Nb$_{3}$Cu [No. 223] by hybrid DFT (HSE06) → volume 16.5 Å³/atom
MgZr$_{3}$N [No. 221] by hybrid DFT (HSE06) → volume 18.2 Å³/atom
Pb$_{2}$Cu$_{2}$Cr$_{2}$TeS$_{5}$ [No. 6] by PET-OMat-S (machine-learned potential) → volume 20.8 Å³/atom
Sr$_{2}$HfPtO$_{6}$ [No. 12], at 10 GPa by MACE-MPA-0 (machine-learned potential) → volume 12.6 Å³/atom
Ag5Si [Amm2], +2% uniaxial strain along [100] by SCC-DFTB (tight binding) → volume 19.0 Å³/atom
Cu7Ru [Fm-3m] by PET-OMat-S (machine-learned potential) → volume 12.2 Å³/atom
C$_{6}$H$_{12}$O$_{2}$ [No. 2] by r2SCAN+D3(BJ)-ATM → volume 8.3 Å³/atom; vs expt.: volume = 8.85 Å³/atom (150 K, diffraction)
Ag$_{3}$Cu$_{2}$NiSn$_{2}$ [No. 160], at 8 GPa by DFT (r2SCAN) → volume 15.3 Å³/atom
InGaO$_{3}$ [No. 169], -2% uniaxial strain along [0001] by DFT (r2SCAN) → volume 15.8 Å³/atom; vs expt.: unstrained InGaO3 (P63/mmc): volume = 11.42 Å³/atom (diffraction)
Ti$_{2}$Rh$_{2}$ZnCu [No. 12] by DFT (PBEsol) → volume 14.3 Å³/atom
Ag$_{3}$Mn$_{3}$VS$_{8}$ [No. 166], +1.5% biaxial strain in the (0001) plane by DFT (PBEsol) → volume 17.2 Å³/atom
ilmenite-type CdSnO$_{3}$, -1.2% uniaxial strain along [1-100] by r2SCAN+D3(BJ)-ATM → volume 12.9 Å³/atom
LiMnAu$_{4}$Zn$_{2}$ [No. 123] by DFT (r2SCAN) (remark: not the ground state) → volume 15.6 Å³/atom
Ba$_{6}$FeCoC$_{8}$ [No. 2] by DFT (PBEsol) → volume 20.0 Å³/atom
B2 IrAl [Pm-3m], +0.75% biaxial strain in the (111) plane by r2SCAN+rVV10 → volume 13.5 Å³/atom
V2InC [P63/mmc] by PET-OMat-S (machine-learned potential) → volume 13.5 Å³/atom
Pb$_{2}$ZrTiO$_{6}$ [No. 123] by DFT (r2SCAN) → volume 13.4 Å³/atom
Pd3GeSe5 [R3] by r2SCAN-L → volume 20.6 Å³/atom
CeNi [No. 63] by DFT (PBEsol) → volume 19.1 Å³/atom
Mg$_{2}$SiTe$_{4}$ [No. 121] by SevenNet-l3i5+D3(BJ) (machine-learned potential) → volume 32.9 Å³/atom
Sr$_{3}$Ga$_{2}$As$_{4}$ [No. 15], -0.8% biaxial strain in the (100) plane by hybrid DFT (HSE06) → volume 26.8 Å³/atom
Y$_{4}$PdCu$_{2}$Zn [No. 166] by hybrid DFT (HSE06) → volume 21.8 Å³/atom
Y$_{2}$Cu$_{2}$O$_{5}$ [No. 84] by DFT (r2SCAN) → volume 11.8 Å³/atom; vs expt.: Y2Cu2O5 (Pna21): volume = 13.14 Å³/atom (diffraction)
C$_{4}$S$_{6}$ [No. 14] by HSE06+D3 → volume 20.6 Å³/atom; vs expt.: volume = 19.03 Å³/atom (293 K, diffraction)